| crystal | symmetry | observed | method | remark | result |
|---|---|---|---|---|---|
| tetragonal FeCo$_{4}$Ir | P4/mmm | - | DFT-r2SCAN | - | site moments (Fe) 3.03 μB; site moments (Ir) 0.89 μB |
| orthorhombic Nb$_{2}$PdPt$_{3}$ | Pmm2 | - | DFT-r2SCAN | metallic, and in good metals electrons carry most of the heat | bulk over shear modulus 2.41; longitudinal sound speed 5.02 km/s; transverse sound speed 2.60 km/s; mean sound speed 2.91 km/s; Debye temperature 345 K; minimum lattice thermal conductivity 0.90 W/(m K) |
| ZrW2O8 | Pmn21 | - | DFT-r2SCAN | - | distance to the next valence band 0.00 eV |
| delafossite copper tantalum nitride | R$\bar{3}$m | optical gap = 1.5 eV (powder, diffuse reflectance) | DFT-HSE06 | - | calculated band gap 1.5 eV |
| cubic HfFeRuSn | F$\bar{4}$3m | - | DFT-r2SCAN | - | mean Bader basin volume (Hf) 12.8 Å³; mean Bader basin volume (Fe) 14.0 Å³; mean Bader basin volume (Ru) 19.1 Å³; mean Bader basin volume (Sn) 17.1 Å³ |
| tetragonal Ca$_{5}$CuZn$_{4}$ | P4/mmm | - | DFT-r2SCAN | - | resistivity times mean free path along worst axis 13.2 ×10⁻¹⁶ Ω m² |
| monoclinic CuAuZn$_{4}$ | C2/m | - | DFT-r2SCAN | - | nearest neighbours (Cu–Zn) 2.52 Å; nearest neighbours (Au–Zn) 2.63 Å |
| CoIrSb2 | P-3m1 | - | DFT-r2SCAN | - | colour CIELAB (L*) 75; colour CIELAB (a*) 1; colour CIELAB (b*) 8; colour CIELAB (C*) 8 |